HSE06 predicts that Ag3AuSe2 [R32, no. 155] (uniaxial strain ∥ [11-20]: -2%) has a calculated minimum direct band gap of 1.131 eV, an E(ε) − E(0) of 0.735 meV per atom and a σ_uniaxial (tensile > 0) of -0.508 GPa. In the lab, unstrained Ag3AuSe2 (I4132) shows a band gap of 0.9 eV (powder, diffuse reflectance).
revM06 gives BiGaO3 [Cm, no. 8] ((001)-plane biaxial strain: +2%, cell clamped out of plane) a calculated minimum direct band gap of 6.218 eV.
HISS predicts that CdZn3Si2O8 [R-3m, no. 166] has a calculated minimum direct band gap of 5.056 eV.
LDA gives TaPtAl [F-43m, no. 216] (uniaxial strain ∥ [110]: -3.6%, transverse dimensions constant) (remark: doubtful: the gap is so narrow that the bands may be crossed or inverted) a calculated minimum direct band gap of 0.085 eV.
HSE06+D3(BJ) gives Si3GeTe4I4 [P1, no. 1] (biaxially strained by -0.75% in the (010) plane) a calculated minimum direct band gap of 1.356 eV, an E(ε) − E(0) of 0.426 meV per atom and an average in-plane stress (σ_xx + σ_yy)/2 (tensile > 0) of -0.282 GPa.
PBEsol gives Ca2SF2 [P-3m1, no. 164] (+1.5% [0001]/[1-100] shear strain) a calculated minimum direct band gap of 3.586 eV.
HSE06 gives ZnGeAsSb [Cc, no. 9] a calculated minimum direct band gap of 0.646 eV and a hole conductivity effective mass (directional harmonic mean) of 0.085 m₀.
HSE06 predicts that ScAlO3 [P21/m] (+3% biaxial strain in the (100) plane) has a calculated minimum direct band gap of 6.590 eV.
HSE06 gives Ga2O3 [Pbcn] a calculated minimum direct band gap of 4.485 eV. In experiments on Ga2O3 (β, C2/m), the smallest direct gap is 4.9 eV (ARPES).
HSE06 gives InAl3P3As [Pmm2, no. 25] (biaxially strained by -0.75% in the (001) plane) a calculated minimum direct band gap of 2.244 eV.
HSE06 gives calcium silicon nitride (CaSiN2) [I-42d, no. 122] a calculated minimum direct band gap of 5.577 eV. In the lab, CaSiN2 (orthorhombic, Pbca) shows an optical gap of 4.16 eV (powder, diffuse reflection spectrum).
HSE06 gives HgMg3Te4 [Amm2] (+2% uniaxial strain along [001]) a calculated minimum direct band gap of 1.677 eV.
HSE06 gives B2NP [P3m1] a calculated minimum direct band gap of 1.919 eV.
r2SCAN gives FrBe2BO3F2 [R32, no. 155] (biaxially strained by +2% in the (0001) plane) a calculated minimum direct band gap of 6.275 eV.
HSE06 predicts that wurtzite MgSe [P63mc] (-4.5% biaxial strain in the (10-10) plane) has a calculated minimum direct band gap of 3.565 eV, an E(ε) − E(0) of 23.00 meV per atom and an average in-plane stress (σ_xx + σ_yy)/2 (tensile > 0) of -3.062 GPa. Experimentally, unstrained MgSe (zinc blende, F-43m) has a band gap of 4.05 eV (300 K).
GW (G0W0 from HSE06) predicts that Mg3ZnSe3Te [Pm, no. 6] has a calculated minimum direct band gap of 3.593 eV.